We ran PBEsol on Na2LiInBr2Cl4 (P1) (+0.8% uniaxial strain along [100]) and found that its E_strain is 0.149 meV per atom and its σ (uniaxial, tension positive) is 0.226 GPa.
When D022 VNi3 (+1.6% uniaxial strain along [001]) is calculated with PBEsol, the volume is 11 Å³/atom. Measurements on unstrained VNi3 (I4/mmm) find a volume of 11.31 Å³/atom (diffraction).
When aluminium monosulfide (P6_3/mmc) (on the lattice of GaS) is calculated with rVV10, the lowest optical phonon frequency at Γ (imaginary shown as negative) is 33.08 cm-1.
When Pt2CoIn (P4/mmm) is calculated with HSE06, the calculated Eg is 0.0 eV.
When LaNb2Al4 (I4/mmm) is calculated with r²SCAN, the volume is 19 Å³/atom.
When Nb2CrCN2 (Pm) is calculated with HISS, the volume is 10 Å³/atom.
We ran HSE06 on CdZn3Se2Te2 (R3m) (+1.5% uniaxial strain along [11-20]) and found that its volume is 28 Å³/atom.
We ran HSE06 on Si2CGe (P-4m2) (at 2.5 GPa) and found that its DOS within ~0.2 eV of EF is 0.087 states/eV per atom.
We ran HSE06 on Sc2NbAlC (P4/mmm) and found that its DOS within ~0.2 eV of EF is 0.440 states/eV per atom.
We ran LDA on Hf2MoIn (Cmmm) and found that its DOS within ~0.4 eV of EF is 0.595 states/eV per atom.
When MgNi3S4 (P-43m) (+4.5% shear strain between [001] and [110]) is calculated with PBEsol, the DOS within ~0.2 eV of EF is 0.825 states/eV per atom, the E_strain is 2.266 meV per atom and the shear stress is 0.965 GPa.
We ran MS-B86bl on Mo2CGe (R3m) (on the lattice of V2CGe) and found that its DOS within ~0.2 eV of EF is 0.518 states/eV per atom and its Fermi velocity averaged over the Fermi surface is 5.184 10⁵ m/s.
When PdTe2 (Pnnm) is calculated with PBEsol, the DOS within ~0.2 eV of EF is 0.530 states/eV per atom, the direction-averaged Drude plasma frequency is 4.278 eV and the ρ × λ (directional average) is 16.46 10⁻¹⁶ Ω m². In the lab, PdTe2 (P-3m1) shows a plasma energy of 4.5 eV (roughly, in the basal plane, at a low temperature, from the optical conductivity's spectral weight, on a single crystal).
We ran r²SCAN on Pb2Sb2STe4 (R3m) and found that its calculated Eg^dir is 0.325 eV.
We ran HSE06 on Ti2HfN3 (Immm) and found that its calculated Eg is 0.0 eV.
When ZrTiV2O8 (P1) is calculated with r²SCAN, the volume is 11 Å³/atom.